At the DFT-r2SCAN level, CaSrSTe (No. 160) shows a softest optical mode frequency at q = 0 (negative if unstable) of 104.9 cm^-1, an average high-frequency dielectric constant of 5.151, a static refractive index n(0) averaged over directions of 2.269 and a double refraction (n_e − n_o) of -0.023. At the PBEsol+DMFT level, WRuAl₂ (No. 38) shows a computed E_g of 0.00 eV. According to CAM-B3LYP, Zn₂SiO₄ (zinc silicate) (No. 65) has a computed E_g of 7.09 eV. In the lab, Zn2SiO4 (willemite, R-3) shows a band gap of 5.4 eV. According to DFT (LDA), RhPdZnAl (No. 99) (at p = 6 GPa) has an electronic DOS in a window of about ±0.2 eV centered on the Fermi energy of 0.305 states/eV per atom and a Fermi velocity averaged over the Fermi surface of 5.936 10⁵ m/s. According to DFT (LDA), Y₂InAlS₆ (No. 146) has an enthalpy of formation of -1.52 eV/atom. According to PET-MAD-S 1.6 (machine-learned potential), Ta₂W₂Cu (No. 12) (at the lattice parameters of Ta₂W₂Mo) has a softest optical mode frequency at q = 0 (negative if unstable) of 77.29 cm^-1. According to WC, BaAg2Si2 (I4/mmm) has an enthalpy of formation of -0.36 eV/atom. According to DFT-r2SCAN, TiPdNiGa (No. 216) has a theoretical density of 8.533 g/cm³, an average nearest-neighbour interatomic distance of 2.614 Å, an a of 6.037 Å and an average distance from the Ga site to its 8 nearest neighbors of 2.614 Å. According to DFT-r2SCAN, Ga₃AlAsSb₃ (No. 8) has an a of 14.13 Å, a b lattice parameter of 4.266 Å, a c of 7.380 Å, a theoretical density of 5.129 g/cm³, an average nearest-neighbour interatomic distance of 2.559 Å and a conventional-cell β of 100.0 degrees. At the DFT-r2SCAN level, K₂HgSe (No. 225) shows a softest optical mode frequency at q = 0 (negative if unstable) of 50.67 cm^-1. According to PET-MAD-S 1.6 (machine-learned potential), Na₂PtSe₂ (No. 36) (uniaxially strained by +2.4% along [010], zero transverse strain) (remark: without LO-TO splitting) has a maximum zone-center phonon frequency (no LO-TO splitting) of 221 cm^-1. According to DFT-PBEsol, TiPd₂ (No. 139) (uniaxial strain ε = -3% along [001]) has a softest optical mode frequency at q = 0 (negative if unstable) of 147.6 cm^-1. According to r²SCAN+SOC, Zn₂Sn₂P₃Sb (No. 5) has a conduction-band effective mass of 0.07 m₀. According to DFT (LDA), ZnNbPt2 (P4/mmm) (remark: without LO-TO splitting) has a maximum zone-center phonon frequency (no LO-TO splitting) of 238 cm^-1. At the DFT-r2SCAN level, YZrC2 (P4/mmm) (remark: doubtful) shows an electron-phonon resistivity at 300 K of 20.1 μΩ cm. At the LAK level, Cs₂Na₂SeTe (No. 99) shows an atomic volume of 37.6 Å^3/atom. At the AM05 level, Rh2CdIn (P4/mmm) shows a softest optical mode frequency at q = 0 (negative if unstable) of 136.3 cm^-1. According to SOGGA11, CdHg3ZnSe5 (Imm2) has a conduction-band effective mass of 0.07 m₀. At the DFT (LDA) level, LaZnPO (R-3m) shows an atomic volume of 17.5 Å^3/atom. At the EAM (force field) level, Zr₂MoAu (No. 225) ((001) plane strained biaxially by +3%) shows an E(ε) − E(0) of 3.601 meV per atom and a mean in-plane normal stress in the tension-positive convention of 1.238 GPa. According to DFT-HSE06, Ta₂Si (ditantalum silicide) (No. 164) ((101̄0) plane strained biaxially by -3%) has a softest optical mode frequency at q = 0 (negative if unstable) of 125.8 cm^-1. At the r²SCAN+D3(BJ) level, Lu₂PbI₂ (No. 166) shows an atomic volume of 33.8 Å^3/atom. At the DFT (LDA) level, Sr₂CdC₃N₆ (No. 12) shows an atomic volume of 14.9 Å^3/atom. At the DFT-HSE06 level, VCr₂ (No. 139) (remark: doubtful: it includes the strain energy of another functional's geometry) shows an enthalpy of formation of 0.60 eV/atom. According to PET-OMat-S (machine-learned potential), RbNaMgSe₂ (No. 119) has a bulk modulus B_0 of 19 GPa. At the r²SCAN+rVV10 level, Cs₂KRuH₆ (No. 225) (remark: doubtful: the result may have an error that comes from the set-up or the analysis) shows a max. atomic spin moment m_s of 0.637 μB. At the DFT-HSE06 level, Ca2RhCuGa (Imm2) (at 0.5 GPa) (remark: without LO-TO splitting) shows a maximum zone-center phonon frequency (no LO-TO splitting) of 234 cm^-1. According to DFT-PBEsol, HfAuAl (P63/mmc) has a bulk modulus B_0 of 142 GPa. According to DFT-HSE06, YNbN₂ (No. 194) ((0001) plane strained biaxially by +4.5%) has a computed minimum direct energy gap of 0.884 eV, an E(ε) − E(0) of 78.78 meV per atom and a mean in-plane normal stress in the tension-positive convention of 21.86 GPa. According to DFT-PBEsol, PbSi₅C₆ (No. 21) has a static refractive index n(0) averaged over directions of 2.893. At the DFT-r2SCAN level, MgS (P42/mnm) (at 6 GPa) shows an atomic volume of 16.4 Å^3/atom. Measurements on MgS (Fm-3m) at ambient pressure find a volume of 17.61 Å³/atom (diffraction). At the DFT-HSE06 level, Pb₃SiO₈ (No. 65) (at the lattice parameters of Sn₃SiO₈) shows a computed E_g of 1.66 eV.